thortveitite-type Mg₂As₂O₇ was studied in r²SCANh (remark: without LO-TO splitting), where its highest phonon wavenumber at q = 0 (without LO–TO splitting) equals 1033 cm-1. Experiment gives it a highest zone-centre phonon of 1006 cm⁻¹ (powder, highest infrared absorption maximum).
InZn₂AgS₄ [I4̄2m, #121] was studied in DFT-HSE06 (remark: without LO-TO splitting), where its highest phonon wavenumber at q = 0 (without LO–TO splitting) equals 334 cm-1.
VYO₄ [I4₁/amd, #141] was studied in DFT-r2SCAN (remark: without LO-TO splitting), where its highest phonon wavenumber at q = 0 (without LO–TO splitting) equals 914 cm-1. In experiments on it, the highest zone-centre phonon is 891.1 cm⁻¹ (Raman).
minium (Pb₃O₄) was studied in r²SCANh (remark: without LO-TO splitting), where its highest phonon wavenumber at q = 0 (without LO–TO splitting) equals 575 cm-1. Experiment gives it a highest zone-centre phonon of 548 cm⁻¹ (minium, powder, 295 K, micro-Raman).
ordered In₁.₅Ga₀.₅O₃ [Ia3̄, #206] was studied in DFT-r2SCAN (remark: without LO-TO splitting), where its highest phonon wavenumber at q = 0 (without LO–TO splitting) equals 641 cm-1.
Y₂BaO₄ [Pnma, #62] was studied in r²SCAN0 (remark: without LO-TO splitting), where its highest phonon wavenumber at q = 0 (without LO–TO splitting) equals 592 cm-1.
Ni₂LiH₃P₄O₁₄ [Cc, #9] was studied in r²SCAN+U (remark: without LO-TO splitting), where its highest phonon wavenumber at q = 0 (without LO–TO splitting) equals 3085 cm-1.
TiAl₄O₈ [C2/m, #12] was studied in r²SCANh (remark: without LO-TO splitting), where its highest phonon wavenumber at q = 0 (without LO–TO splitting) equals 909 cm-1.
Within r²SCAN+U, VMg₂O₃ [Immm, #71] (remark: without LO-TO splitting) is found to have a highest phonon wavenumber at q = 0 (without LO–TO splitting) of 536 cm-1.
Within r²SCANh, ThCaN₂ [R3̄m, #166] (remark: without LO-TO splitting) is found to have a highest phonon wavenumber at q = 0 (without LO–TO splitting) of 520 cm-1.
BiLiF₄ [I4₁/a, #88] was studied in PBE0 (remark: without LO-TO splitting), where its highest phonon wavenumber at q = 0 (without LO–TO splitting) equals 421 cm-1.
Bi₂TeS₂ [R3m, #160] was studied in r²SCAN+rVV10 (remark: without LO-TO splitting), where its highest phonon wavenumber at q = 0 (without LO–TO splitting) equals 243 cm-1.
BeZnSe₂ [I4̄2d, #122] was studied in HSEsol (remark: without LO-TO splitting), where its highest phonon wavenumber at q = 0 (without LO–TO splitting) equals 535 cm-1.
Ga₄Sr₃O₉ [Cmm2, #35] was studied in r²SCAN0 (remark: without LO-TO splitting), where its highest phonon wavenumber at q = 0 (without LO–TO splitting) equals 800 cm-1.
ZnCu₂SiTeS₃ [P1, #1] was studied in DFT-r2SCAN (remark: without LO-TO splitting), where its highest phonon wavenumber at q = 0 (without LO–TO splitting) equals 474 cm-1.
orthorhombic TiLa₂O₅ was studied in DFT-HSE06 (remark: without LO-TO splitting), where its highest phonon wavenumber at q = 0 (without LO–TO splitting) equals 849 cm-1.
Within DFT-r2SCAN, LiSi₂N₃ [Cmc2₁, #36] (remark: without LO-TO splitting) is found to have a highest phonon wavenumber at q = 0 (without LO–TO splitting) of 1079 cm-1.
ordered ZnTe₀.₇₅S₀.₂₅ [Pmn2₁, #31] was studied in HSEsol (remark: without LO-TO splitting), where its highest phonon wavenumber at q = 0 (without LO–TO splitting) equals 301 cm-1.
Within DFT-r2SCAN, ordered In₀.₁₂₅Al₀.₈₇₅N [Cm, #8] (remark: without LO-TO splitting) is found to have a highest phonon wavenumber at q = 0 (without LO–TO splitting) of 759 cm-1.
AlLiTe₂ [I4̄2d, #122] was studied in r²SCANh (remark: without LO-TO splitting), where its highest phonon wavenumber at q = 0 (without LO–TO splitting) equals 341 cm-1.
TiHf₃Pb₄O₁₂ [Pm, #6] was studied in r²SCANh (remark: without LO-TO splitting), where its highest phonon wavenumber at q = 0 (without LO–TO splitting) equals 801 cm-1.
ScZn₂SbO₆ [R3, #146] was studied in r²SCANh (remark: without LO-TO splitting), where its highest phonon wavenumber at q = 0 (without LO–TO splitting) equals 680 cm-1.
alpha-V₂Zn₂O₇ [C2/c, #15] was studied in DFT-HSE06 (remark: without LO-TO splitting), where its highest phonon wavenumber at q = 0 (without LO–TO splitting) equals 1016 cm-1.
pseudowollastonite-type SrSiO₃ was studied in r²SCANh (remark: without LO-TO splitting), where its highest phonon wavenumber at q = 0 (without LO–TO splitting) equals 1162 cm-1.